[DFT (r2SCAN)] PtSn4Te10 [P-3m1, no. 164], at a pressure of 2 GPa: density of states within about 0.4 eV of the Fermi level = 0.464 states/eV per atom
[DFT-PBEsol] FeMnNiO4 [Imma, no. 74], at a pressure of 5 GPa: density of states within about 0.4 eV of the Fermi level = 0.368 states/eV per atom, largest spin moment on one atom = 3.347 μB
[optB88-vdW] PtSe4Ta [C2/c, no. 15], -0.75% axial strain in the [010] direction (remark: doubtful): density of states within about 0.4 eV of the Fermi level = 0.503 states/eV per atom
[vdW-DF] CuSn2Zn3O6 [Pmm2], at 6 GPa: density of states within about 0.4 eV of the Fermi level = 0.177 states/eV per atom
[DFT (LDA)] Sn2GeSiSe8 [Cmm2]: density of states within about 0.4 eV of the Fermi level = 0.432 states/eV per atom
[PBE+D3(BJ)] WMo3Se3Te5 [Pm]: density of states within about 0.4 eV of the Fermi level = 0.323 states/eV per atom
[PW91] Cu2RuTi3 [Pmmn, no. 59]: density of states within about 0.4 eV of the Fermi level = 0.931 states/eV per atom
[DFT-PBEsol] Ag3InO2 [Cmme, no. 67], at a pressure of 4 GPa: density of states within about 0.4 eV of the Fermi level = 0.198 states/eV per atom
[DFT-PBEsol] CuCo2O4 [R3m], +1% uniaxial strain along [0001]: density of states within about 0.4 eV of the Fermi level = 0.649 states/eV per atom, spin polarisation near the Fermi level = -5.73 %, largest spin moment on one atom = 2.284 μB, energy relative to the unstrained cell = 0.498 meV/atom, uniaxial stress, positive in tension = 2.090 GPa
[DFT-PBEsol] CGe7 [P3m1, no. 156]: density of states within about 0.4 eV of the Fermi level = 0.125 states/eV per atom
[DFT-PBEsol] MnO4P [Cmcm, no. 63], -1% equibiaxial strain in (001): density of states within about 0.4 eV of the Fermi level = 0.140 states/eV per atom, spin polarisation near the Fermi level = 99.67 %, largest spin moment on one atom = 3.616 μB
[DFT (r2SCAN)] K3NaCu4Mo4N8 [I-4m2], at 6 GPa: density of states within about 0.4 eV of the Fermi level = 0.480 states/eV per atom
[DFT-PBEsol] RuCoNi2Si8 [Cm], +3% uniaxial strain along [100], other dimensions held: density of states within about 0.4 eV of the Fermi level = 0.287 states/eV per atom, energy relative to the unstrained cell = 9.724 meV/atom, uniaxial stress, positive in tension = 7.530 GPa
[DFT (LDA)] HfIrO8Ru2 [C2/m, no. 12], -1.2% axial strain in the [100] direction: density of states within about 0.4 eV of the Fermi level = 0.648 states/eV per atom
[DFT-PBE] HfO8TiV2 [Cmm2, no. 35]: density of states within about 0.4 eV of the Fermi level = 0.358 states/eV per atom, largest spin moment on one atom = 1.195 μB
[revPBE] spinel Fe2GeO4, at a pressure of 6 GPa: density of states within about 0.4 eV of the Fermi level = 0.466 states/eV per atom, spin polarisation near the Fermi level = -99.28 %, largest spin moment on one atom = 3.578 μB; vs lab value: Fe2GeO4 (Fd-3m): ordered moment = 3 μB (for Fe, give or take 0.1, in a non-coplanar order with six propagation vectors, by neutron diffraction, on a single crystal)
[AM05] N8Pb3Si3 [C2, no. 5] (remark: doubtful): density of states within about 0.4 eV of the Fermi level = 0.046 states/eV per atom
[DFT (LDA)] MoNbSSe3 [P3m1, no. 156]: density of states within about 0.4 eV of the Fermi level = 0.420 states/eV per atom
[optB88-vdW] Y2Ge2Te5 [P-3m1], P-3m1 order with 43% unlike pairs (remark: doubtful): density of states within about 0.4 eV of the Fermi level = 0.169 states/eV per atom
[DFT (LDA)] C5Ge4Si5 [Cm, no. 8], -3.6% axial strain in the [100] direction: density of states within about 0.4 eV of the Fermi level = 0.096 states/eV per atom
[DFT-PBE] K3BiNb2O9 [P4mm] (remark: doubtful): density of states within about 0.4 eV of the Fermi level = 0.146 states/eV per atom
[r2SCAN+rVV10] Nb2AsP [Pc]: density of states within about 0.4 eV of the Fermi level = 0.235 states/eV per atom
[PBE+D3] Al2B2N3As [P3m1]: density of states within about 0.4 eV of the Fermi level = 0.097 states/eV per atom
[DFT-PBE] LiNaO8Zr4 [F-43m, no. 216]: density of states within about 0.4 eV of the Fermi level = 0.263 states/eV per atom